First-principles data

Task: estimate the HSE result for Pt2CuGa (space group I4/mmm, #139).
Answer: calculated electronic band gap 0.00 eV

Task: estimate the GW (G₀W₀@r2SCAN) result for β-cristobalite-type germanium dioxide (space group I-42d, #122) (+1% isotropic strain within the (001) plane).
Answer: calculated electronic band gap 6.86 eV
Experimentally, unstrained GeO2 (rutile, P42/mnm) has a band gap of 4.68 eV (10 K, optical absorption).

Task: estimate the LDA result for Ta2NbIn (space group P4/mmm, #123).
Answer: calculated electronic band gap 0.00 eV

Q: What does SCAN give for Li3VO4 (lithium orthovanadate) (space group C2/m, #12)?
A: The calculated electronic band gap is 1.31 eV.
Measurements on Li3VO4 (Pmn21) find an optical gap of 3.87 eV (single crystal, UV-visible transmission edge).

Q: What does HSE give for MnAuGa (space group P63/mmc, #194)?
A: The calculated electronic band gap is 0.00 eV.

Q: What does HSE12s+SOC give for BaPdZn2 (space group R-3m, #166) (+3.6% isotropic strain within the (0001) plane)?
A: The calculated electronic band gap is 0.00 eV.

Q: What does HSE03 give for Zn4AsPN6 (space group Cm, #8)?
A: The calculated electronic band gap is 3.28 eV.

Task: estimate the HSE result for Ca3La4O9 (space group R32, #155).
Answer: calculated electronic band gap 4.83 eV

Q: What does rSCAN give for Li3TaSSe3 (space group R3m, #160)?
A: The calculated electronic band gap is 3.01 eV.

Task: estimate the LDA result for Sr4Sb2O (space group I4mm) (-1.2% biaxial strain in the (001) plane).
Answer: calculated electronic band gap 0.92 eV

Task: estimate the GGA-PBEsol result for InGa6P4Sb3 (space group Cm) (on the lattice of InGa6As4Sb3).
Answer: calculated electronic band gap 0.00 eV

Task: estimate the rVV10 result for RhTe5 (space group Cmmm, #65) (at 1.5 GPa).
Answer: calculated electronic band gap 0.00 eV

Task: estimate the HISS result for MgSbSe2I (space group C2/m, #12) (uniaxial [100] strain of -0.8%).
Answer: calculated electronic band gap 2.17 eV

Q: What does LDA give for Cd2MnI5Cl (space group Cm, #8) (uniaxial [100] strain of +3%)?
A: The calculated electronic band gap is 0.88 eV.

Task: estimate the r2SCANh result for K2Li2ZrSe4 (space group C2/m, #12).
Answer: calculated electronic band gap 1.77 eV

Task: estimate the HSEsol result for Sr2BeAs2 (space group Cmc21, #36) (remark: doubtful).
Answer: calculated electronic band gap 0.20 eV

Task: estimate the r2SCAN-L result for Nb2WAu2 (space group I4/mmm, #139).
Answer: calculated electronic band gap 0.00 eV

Task: estimate the DD-RSH-CAM result for C2HgN2S2 (space group C2/m, #12) (at 1.5 GPa).
Answer: calculated electronic band gap 4.51 eV

Q: What does HSE give for scheelite-type CaMoO4 (space group I41/a)?
A: The calculated electronic band gap is 4.88 eV.
Experiment gives CaMoO4 (I41/a) a band gap of 3.87 eV (powder, optical band gap).

Task: estimate the HSE result for In2NP (space group R3m, #160).
Answer: calculated electronic band gap 0.00 eV

Task: estimate the vdW-DF2 result for TiVTa2C4 (space group P2/m, #10).
Answer: calculated electronic band gap 0.00 eV

Task: estimate the r2SCANh result for Rb4Na2PAs (space group P-6m2) (on the lattice of K4Na2PAs).
Answer: calculated electronic band gap 1.24 eV

Q: What does GGA-PBEsol give for InGaB2P3Sb (space group Cm, #8) (with the lattice vectors of InGaB2As3Sb)?
A: The calculated electronic band gap is 0.00 eV.

Task: estimate the HSE result for TiNbVW (space group F-43m, #216).
Answer: calculated electronic band gap 0.00 eV